Calculated properties

PBE0@PBE run on MoSSe [P-3m1], 2D sheet, 2L finished: electron affinity = 3.06 eV
WC run on silicon monoarsenide, 2D sheet finished: electron affinity = 3.69 eV
PBE0@PBE run on Ruddlesden-Popper barium orthoplumbate [I4/mmm], (001) face, film 6.6 angstroms in thickness finished: electron affinity = 1.81 eV
rev-vdW-DF2 run on GeSb2SeTe3 [R3m], 2D sheet, 1L (remark: doubtful) finished: electron affinity = 5.27 eV
PBE+D3(BJ) run on gallium monoselenide [P-6m2], 2D sheet, 3L finished: electron affinity = 4.04 eV [experimental value: GaSe (phase not stated): electron affinity = 3.35 eV]
LDA+SOC run on rhombohedral tungsten(IV) sulfide, 2D sheet, 4L (remark: doubtful) finished: electron affinity = 4.32 eV
HSE06@PBE run on zinc-blende CdS [F-43m], (110) surface, 4.2 Å film finished: electron affinity = 3.66 eV [experimental value: CdS (P63mc): electron affinity = 4.5 eV (n-type)]
revPBE run on AlInPSb [R3m], (11-20) face, film 4.3 angstroms in thickness finished: electron affinity = 3.59 eV
PBEsol run on BiSbSe2Te, sheet finished: electron affinity = 4.90 eV
PBEsol run on In2AlP2As [P3m1], (11-20) surface, 4.1 Å film finished: electron affinity = 3.72 eV
PBEsol run on cubic boron antimonide, (110) face, film 7.4 angstroms in thickness finished: electron affinity = 4.66 eV
r2SCAN+D4 run on ZnHgSeTe [P3m1], (11-20) face, film 6.4 angstroms in thickness finished: electron affinity = 3.80 eV
LDA run on anhydrous lithium hydroxide [P4/nmm], 2D sheet, 2L finished: electron affinity = 1.21 eV
PBEsol+D3(BJ) run on ordered Mg0.5Cd0.5Se [Pmn2_1], (110) face, film 7.6 angstroms in thickness finished: electron affinity = 4.49 eV
PBE run on cubic KSF, (110) face, film 5.8 angstroms in thickness finished: electron affinity = 1.54 eV
r²SCAN run on MgSrO2 [Pnma], (001) face, film 17.1 angstroms in thickness finished: electron affinity = 2.49 eV
RPBE run on Al2NP [R3m], (11-20) face, film 5.2 angstroms in thickness finished: electron affinity = 4.24 eV
HSE06 run on B2NP [R3m], (11-20) face, film 8.7 angstroms in thickness finished: electron affinity = 4.16 eV
rev-vdW-DF2 run on MoWSe2Te2 [Cm], 2D sheet, 1L finished: electron affinity = 3.84 eV
HSE06 run on germanium [P4_32_12], (001) face, 3.6 Å layer with hydrogen surface passivation (remark: doubtful: the cells may differ in a second way, such as a distortion that only some of them made, so their differences needn't come from the stated change) finished: electron affinity = 2.67 eV
PBE run on ordered Hf0.5Ti0.5O2 [P2/c], (001) face, film 10.1 angstroms in thickness finished: electron affinity = 3.76 eV
r2SCAN+D3(BJ) run on GeCrTe3 [R-3], 2D sheet, 1L finished: electron affinity = 4.44 eV
PBEsol run on PbCaTe2 [R-3m], (11-20) face, film 9.0 angstroms in thickness finished: electron affinity = 3.31 eV
PBEsol run on vacancy-ordered double perovskite rubidium hexachlorotitanate(IV), (111) face, film 5.7 angstroms in thickness finished: electron affinity = 4.44 eV
r2SCAN+rVV10 run on orthorhombic germanium(II) selenide, 2D sheet, 1L finished: electron affinity = 3.44 eV [experimental value: GeSe (Pnma): electron affinity = 4.27 eV (ionisation energy less the band gap)]
PBE+D3(BJ) run on Sn3SSe5 [R3], 2D sheet, 1L (remark: doubtful) finished: electron affinity = 5.13 eV
PBE run on hafnium germanate [Cmmm], (100) face, film 9.8 angstroms in thickness finished: electron affinity = 6.86 eV
HSE06 run on zinc blende aluminum monophosphide [F-43m], (110) face, film 5.8 angstroms in thickness finished: electron affinity = 5.02 eV
WC run on SnSi3 [Pmn21], (100) surface, 6.0 Å film, hydrogen-capped finished: electron affinity = 3.39 eV
LDA run on Te [P3121], (0001) surface, 6.0 Å film finished: electron affinity = 5.19 eV [experimental value: Te (P3121): electron affinity = 4.44 eV (298 K)]
HSE06@PBE run on tetragonal BaO2 [I4/mmm], (001) surface, 3.5 Å film finished: electron affinity = 1.12 eV
PBE run on cristobalite-type germanium(IV) oxide [P4_12_12], (001) face, film 9.1 angstroms in thickness finished: electron affinity = 6.01 eV